{"formula": "SnHgZn₂Te₂Se₂", "sg": "P1", "xc": "DFT-HSE06", "calculated smallest direct gap [eV]": 1.894, "hole mass (harmonic mean over directions) [m_e]": 0.556}
{"formula": "C₆H₁₀Cl₄N₄Pt", "sg": "P1̄", "case": "under an applied pressure of 2 GPa", "xc": "HSE06+D3", "calculated smallest direct gap [eV]": 4.029}
{"formula": "monoclinic benzene (C6H6)", "sg": "P21/c", "xc": "DSH", "calculated smallest direct gap [eV]": 7.233}
{"formula": "Li₂MgCdN₂", "sg": "R3m", "case": "using the Li₂MgZnN₂ cell parameters", "xc": "DFT-HSE06", "calculated smallest direct gap [eV]": 2.065, "hole mass (harmonic mean over directions) [m_e]": 0.640}
{"formula": "TeO3", "sg": "R-3c", "case": "-2.4% uniaxial strain along [0001], other dimensions held", "xc": "TPSSh", "calculated smallest direct gap [eV]": 2.784}
{"formula": "BaCu2TiS4", "sg": "I222", "case": "at 4.5 GPa", "xc": "DFT-r2SCAN", "calculated smallest direct gap [eV]": 0.598}
{"formula": "Cs3K2AgSb2", "sg": "R-3m", "case": "-3.6% biaxial strain in the (10-10) plane", "xc": "GW (G0W0@r²SCAN)", "calculated smallest direct gap [eV]": 2.361}
{"formula": "CaIn₂SnO₆", "sg": "R3̄", "xc": "DSH", "calculated smallest direct gap [eV]": 5.197}
{"formula": "In₅AlAs₂P₄", "sg": "P1", "case": "(010) in-plane biaxial strain of +1%, no out-of-plane cell relaxation", "xc": "DFT-HSE06", "calculated smallest direct gap [eV]": 1.356, "hole mass (harmonic mean over directions) [m_e]": 0.224, "energy relative to the unstrained cell [meV/atom]": 2.436, "mean in-plane stress, positive in tension [GPa]": 1.496}
{"formula": "strontium orthostannate (Sr₂SnO₄)", "sg": "P4₂/ncm", "case": "+1% [001] uniaxial strain", "measured": "unstrained Sr2SnO4 (Cmce): optical gap 4.6 eV (roughly, at an unstated temperature, by optical absorption)", "xc": "PBEsol0", "calculated smallest direct gap [eV]": 5.208, "median energy of the optical transitions [eV]": 11.32}
{"formula": "C₁₄H₁₄N₄O₆", "sg": "P1̄", "case": "under an applied pressure of 3 GPa", "xc": "r²SCAN+D3(BJ)", "calculated smallest direct gap [eV]": 2.314}
{"formula": "Sc₂VAsO₈", "sg": "Amm2", "case": "+2.25% (001) biaxial strain", "xc": "DFT-HSE06", "calculated smallest direct gap [eV]": 4.962, "median energy of the optical transitions [eV]": 9.533, "mean in-plane stress, positive in tension [GPa]": 4.112}
{"formula": "BaCa₅O₆", "sg": "C2/m", "xc": "DFT-HSE06", "calculated smallest direct gap [eV]": 4.855}
{"formula": "Zn₂MoO₄", "sg": "C2/c", "xc": "DFT-PBEsol", "remark": "doubtful: the cell may not be fully relaxed", "calculated smallest direct gap [eV]": 0.616}
{"formula": "CAl₄Cl₆O", "sg": "R3m", "xc": "DD-r²SCANH", "calculated smallest direct gap [eV]": 4.722}
{"formula": "K₂CuAuCl₆", "sg": "I4/mmm", "xc": "DFT-PBEsol", "remark": "doubtful: two programs disagree under PBEsol", "calculated smallest direct gap [eV]": 0.289}
{"formula": "NaNbWO₆", "sg": "P4̄2₁m", "case": "+1% (001) biaxial strain", "xc": "DFT-HSE06", "calculated smallest direct gap [eV]": 3.921, "energy relative to the unstrained cell [meV/atom]": 2.026, "mean in-plane stress, positive in tension [GPa]": 2.874}
{"formula": "Ge₂Bi₂S₅", "sg": "P3̄m1", "case": "(0001) in-plane biaxial strain of +2.4%, no out-of-plane cell relaxation", "xc": "r²SCANh", "calculated smallest direct gap [eV]": 1.253, "median energy of the optical transitions [eV]": 3.368}
{"formula": "Ca₂LaCuSe₄", "sg": "Cmmm", "xc": "DFT-r2SCAN", "calculated smallest direct gap [eV]": 1.595}
{"formula": "CsRb3P2I10", "sg": "Pmm2", "xc": "DFT-r2SCAN", "calculated smallest direct gap [eV]": 2.182}
{"formula": "ordered PbS₀.₇₅Se₀.₂₅", "sg": "Pmm2", "xc": "DSH", "calculated smallest direct gap [eV]": 1.470}
{"formula": "In₃Al₃P₄As₂", "sg": "P3m1", "case": "+2% (0001) biaxial strain", "xc": "DD-r²SCANH", "calculated smallest direct gap [eV]": 1.865}
{"formula": "Lu₂C₂N₄O", "sg": "C2/c", "case": "-1.5% (001) biaxial strain", "xc": "DFT-HSE06", "calculated smallest direct gap [eV]": 5.141, "energy relative to the unstrained cell [meV/atom]": 4.178, "mean in-plane stress, positive in tension [GPa]": -3.737}
{"formula": "AlInS₃", "sg": "R3m", "case": "using the AlInSe₃ cell parameters", "xc": "r²SCAN+D3(BJ)", "calculated smallest direct gap [eV]": 1.892}
{"formula": "Cs₄Ag₂PAs", "sg": "Amm2", "case": "(100) in-plane biaxial strain of +1.6%, no out-of-plane cell relaxation", "xc": "MS2", "calculated smallest direct gap [eV]": 1.238}
{"formula": "Cs₃RhClF₅", "sg": "Cm", "xc": "DFT-HSE06", "calculated smallest direct gap [eV]": 4.297}
{"formula": "InGa3P4", "sg": "P3m1", "xc": "DFT-HSE06", "calculated smallest direct gap [eV]": 1.758}
{"formula": "CsBiS₂", "sg": "R3m", "measured": "CsBiS2 (β, CsSbS2 type, P21/c): band gap 1.43 eV", "xc": "TM", "calculated smallest direct gap [eV]": 1.705}
{"formula": "alpha-silver gallium oxide", "case": "+1.6% [0001] uniaxial strain", "measured": "unstrained AgGaO2 (Pna21): band gap 2.19 eV (powder)", "xc": "DSH", "calculated smallest direct gap [eV]": 3.664}
{"formula": "PbS₂O₈", "sg": "C2/m", "xc": "DFT-r2SCAN", "calculated smallest direct gap [eV]": 1.391}
{"formula": "C₇H₇NO₂S₄", "sg": "P2₁/c", "case": "under an applied pressure of 1 GPa", "xc": "DD-RSH-CAM", "calculated smallest direct gap [eV]": 3.261}
{"formula": "Sn5Se2I6", "sg": "C2/m", "case": "on the lattice of Pb5Se2I6", "xc": "DFT-HSE06", "calculated smallest direct gap [eV]": 1.938}